{"formula": "Y₂Cu₃Al", "sg": "R3̄m, #166", "xc": "r2SCAN", "computed energy gap [eV]": 0.0}
{"formula": "CuC₂N₃", "sg": "Cmcm, #63", "xc": "r²SCAN+D3(BJ)", "lattice parameter a [Å]": 3.391, "b [Å]": 5.817, "c-axis lattice parameter [Å]": 15.62, "ρ_calc [g cm⁻³]": 2.794, "mean distance to the closest neighbouring atom [Å]": 1.289, "experiment": "a = 3.563, b = 6.111, c = 15.259 Å (293 K, powder X-ray diffraction, on the paper's own axes)"}